Computed values

PBE run on SnBaO2Te (space group P4/mmm, No. 123) finished: bulk modulus K = 60 GPa
rev-vdW-DF2 run on MoWTe4 (space group P-3m1, No. 164), +1.5% biaxial strain in the (0001) plane finished: lattice parameter a = 3.588 Å, lattice constant c = 27.96 Å, mass per unit volume = 8.420 g cm⁻³, average nearest-neighbor distance ⟨dNN⟩ = 2.744 Å, shortest Te–neighbor distance in the first coordination shell = 2.742 Å, maximum distance from Te to its first-shell neighbors = 2.746 Å
PBE run on TiWO4 (space group Pmn21, No. 31) finished: lattice parameter a = 2.865 Å, lattice parameter b = 9.614 Å, lattice constant c = 4.812 Å, mass per unit volume = 7.410 g cm⁻³, average nearest-neighbor distance ⟨dNN⟩ = 1.951 Å, shortest O–neighbor distance in the first coordination shell = 1.899 Å
PBE run on SnNbSe4, free-standing 2D crystal finished: vacuum work function = 5.50 eV
r²SCAN run on NaCl-type VO finished: volume per atom = 9.0 Å³/atom [measured: volume = 8.74 Å³/atom (diffraction)]
LAK run on MgGe2TiTe5 (space group P3m1, No. 156), +1.5% shear strain between [1-100] and [0001] finished: D(E) averaged from about 0.2 eV below to about 0.2 eV above EF = 0.317 states/eV per atom, DOS spin polarization near EF = 54.32 %, largest local magnetic moment (spin contribution) = 0.366 μ_B
PBEsol run on PbAg2P2O7 (space group P-1, No. 2), -1% uniaxial strain along [100] finished: volume per atom = 13.6 Å³/atom [measured: unstrained PbAg2P2O7 (P-1): volume = 14.17 Å³/atom (diffraction)]
MACE-MPA-0 (machine-learned potential) run on Nb2TaN3 (space group Cmmm, No. 65) finished: volume per atom = 11.1 Å³/atom
PBEsol run on In8P7As (space group Cm, No. 8) finished: calculated lowest direct bandgap = 0.477 eV
PBEsol run on VNbO4 (space group Cmmm) finished: magnetic moment per atom = 0.30 μB/atom
optB88-vdW run on ZrSSe (space group C2/m, No. 12) finished: min. optical phonon freq. at Γ (imag. as negative) = 59.72 cm^-1
MEAM (force field) run on Co3Pd2 (space group R-3m, No. 166) finished: min. optical phonon freq. at Γ (imag. as negative) = 91.97 cm^-1
rigid-ion Morse (force field) run on Al4ZnMgO8 (space group F-43m, No. 216) finished: volume per atom = 9.4 Å³/atom
MACE-MPA-0 (machine-learned potential) run on HfO2 (space group P42/nmc), -1.6% uniaxial strain along [100] finished: volume per atom = 11.2 Å³/atom [measured: unstrained HfO2 (P21/c): volume = 11.53 Å³/atom (diffraction)]
PBE run on Al2BiLaO6 (space group P-3m1, No. 164), on the lattice of LaLuAl2O6 finished: average nearest-neighbor distance ⟨dNN⟩ = 1.940 Å, mean bond length between the Bi site and its 6 nearest neighbours = 2.337 Å
PBE+D3(BJ) run on ReNbS2Se2 (space group R3m, No. 160), at 3 GPa finished: D(E) averaged from about 0.2 eV below to about 0.2 eV above EF = 0.505 states/eV per atom
Stillinger-Weber (force field) run on MoSe2, sheet, +0.5% uniaxial strain in its plane, at right angles to a shortest lattice vector finished: energy relative to the unstrained structure = 0.253 meV/atom, σ2D (uniaxial, tensile positive) = 0.514 N/m
PBE run on GeS, free-standing 2D crystal, +1% biaxial strain in its plane (remark: doubtful: it relaxed to a cell whose proportions differ from the given one's by over 8%; without LO-TO splitting) finished: top zone-centre optical mode = 338 cm^-1
revPBE run on Mo5Ge3 (space group I4/mcm), +1.6% biaxial strain in the (001) plane finished: D(E) averaged from about 0.4 eV below to about 0.4 eV above EF = 0.685 states/eV per atom
r²SCAN run on GaBP2 (space group P-4m2, No. 115) finished: conduction-band effective mass = 0.36 m_0
PET-OMat-S (machine-learned potential) run on AlInB2N4 (space group Pm, No. 6) finished: E_form = -0.61 eV/atom
r2SCAN+rVV10 run on Re2SSeTe2 (space group P3m1, No. 156) (remark: doubtful: it includes the strain energy of another functional's geometry) finished: E_form = 0.00 eV/atom
PBE run on ZnCdO2 (space group R3m, No. 160) finished: volume per atom = 14.6 Å³/atom
PBEsol run on Hg6ZnMgSeSTe6 (space group R3m, No. 160), +1.5% biaxial strain in the (0001) plane finished: lattice parameter a = 9.054 Å, lattice constant c = 21.67 Å, mass per unit volume = 7.027 g cm⁻³, average nearest-neighbor distance ⟨dNN⟩ = 2.651 Å, shortest S–neighbor distance in the first coordination shell = 2.363 Å, maximum distance from S to its first-shell neighbors = 2.661 Å